Simulation summary

- manganese telluride [P6₃/mmc]: HSEsol (remark: not the ground state) maximum local spin moment 4.222 Bohr magnetons [experiment: ordered moment = 4.62 μB (for Mn, at 2 K, by neutron diffraction, on a single crystal)]
- wolframite nickel tungstate: LAK maximum local spin moment 1.700 Bohr magnetons [experiment: ordered moment = 2.25 μB (for Ni, by neutron diffraction, on a single crystal)]
- t-lanthanum vanadate, Sn substitutional on vanadium, substituted fraction x = 1/6: PBE maximum local spin moment 0.106 Bohr magnetons
- Li5CuCl6 [P3m1], Cd substituting for Li (site 2 of 5), 1 in 15: PBE maximum local spin moment 0.236 Bohr magnetons
- Cr₅Te₅S₃ [Cm]: PBEsol (remark: doubtful) maximum local spin moment 2.602 Bohr magnetons
- Ga₇AlP₆Sb₂ [Pm], neutral Ga antisite on the Sb site (next to 2 Al and 2 Ga), 32-atom simulation cell: HSEsol maximum local spin moment 0.000 Bohr magnetons
- CrCl3, sheet: MS2 maximum local spin moment 2.695 Bohr magnetons
- BeFeNiSi, slab cut parallel to the (110) plane, about 8 Å thick, with zinc in place of the outermost beryllium: PBEsol (remark: doubtful) maximum local spin moment 0.823 Bohr magnetons
- MgCoTi₂O₆ [R3]: LDA maximum local spin moment 2.476 Bohr magnetons
- SnSiO₄ [Cmmm], N substitutional on O (4-fold site), with 12.5% nitrogen: r²SCAN (remark: doubtful) maximum local spin moment 0.637 Bohr magnetons
- vacancy-ordered double perovskite rubidium hexachloroplatinate, neutral vacant Rb site, 36-atom simulation cell: PBEsol maximum local spin moment 0.099 Bohr magnetons
- CoZnOS [P3m1], (11-20) surface, 3.4 Å film: PBEsol maximum local spin moment 2.205 Bohr magnetons
- Al₂GeSiO₇ [Cm], F substitutional on O (site 5 of 5), with 3.57% fluorine: PBEsol (remark: doubtful: differences from other cells or methods may come from unequal k-meshes, smearings or other settings) maximum local spin moment 0.160 Bohr magnetons
- FeNiI₄ [P2₁/m], two-dimensional (2D) nanosheet, 1L: HSE06 maximum local spin moment 3.598 Bohr magnetons
- potassium tetrachloropalladate(II) [P4/mmm], Sr substitutional on K, 1-in-8 doping, with +0.75% equibiaxial strain parallel to (001): LAK maximum local spin moment 0.182 Bohr magnetons
- Mg₂MnSe₃ [C2/m]: RPBE maximum local spin moment 4.345 Bohr magnetons
- orthorhombic barium disilicide [Pnma], neutral vacant Ba site (9-fold site), 24-atom simulation cell: WC maximum local spin moment 0.013 Bohr magnetons
- praseodymium [P6₃/mmc], (0001) slab, film 8.3 angstroms in thickness: PBEsol maximum local spin moment 2.038 Bohr magnetons
- TiSiC2 [R3m], B substituting for C (next to 1 Si and 3 Ti), 1 in 14: PBEsol maximum local spin moment 0.215 Bohr magnetons
- α-quartz silica [P3₂21], N substitutional on O, with 16.7% nitrogen: PBEsol (remark: doubtful) maximum local spin moment 0.539 Bohr magnetons
- nickel phosphorus trisulfide [C2/m]: PBE+D3(BJ) maximum local spin moment 1.078 Bohr magnetons [experiment: ordered moment = 1.05 μB (monoclinic layered honeycomb, for Ni, quoted from earlier experiment)]
- TiVO₃ [R3c]: revPBE maximum local spin moment 1.693 Bohr magnetons
- MgNiCr₂O₈ [C2/m]: PBEsol maximum local spin moment 1.385 Bohr magnetons, energy relative to the composition-weighted average of MgCrO₄ and NiCrO₄ in their Cmcm forms -1.503 meV/atom
- WS2 [P63/mmc], neutral W vacancy, under -1.5% of biaxial strain in the (0001) plane, 24-atom cell: PBE+D3(BJ) maximum local spin moment 0.000 Bohr magnetons
- Ruddlesden-Popper Sr₂MnO₄: revTPSS maximum local spin moment 2.627 Bohr magnetons [experiment: ordered moment = 2.42 μB (K2NiF4 type, for Mn, along c, neutron diffraction)]
- Hf11AlN16 [P-4m2]: vdW-DF-C09 (remark: doubtful) maximum local spin moment 0.033 Bohr magnetons
- CdMnTe₂ [P-3m1], (11-20) slab, film 8.3 angstroms in thickness: PBEsol maximum local spin moment 4.133 Bohr magnetons
- Zn₂Mn₃O₈ [P6₃mc]: PBEsol+U maximum local spin moment 2.994 Bohr magnetons
- KMgNiO₆I [P312], (11-20) slab, film 10.4 angstroms in thickness: HSE06 maximum local spin moment 0.974 Bohr magnetons
- GeSiO₄ [C2], N substitutional on O (site 2 of 5), substituted fraction x = 1/24: PBEsol (remark: doubtful) maximum local spin moment 0.505 Bohr magnetons
- Mg₃ZnO₄ [Pm-3m], neutral vacant Zn site, 32-atom simulation cell: PBE maximum local spin moment 0.130 Bohr magnetons
- LiNbO3-type TiFeO₃: PBE maximum local spin moment 3.429 Bohr magnetons [experiment: TiFeO3 (R-3): ordered moment = 4 μB (for Fe, approximate, neutron diffraction)]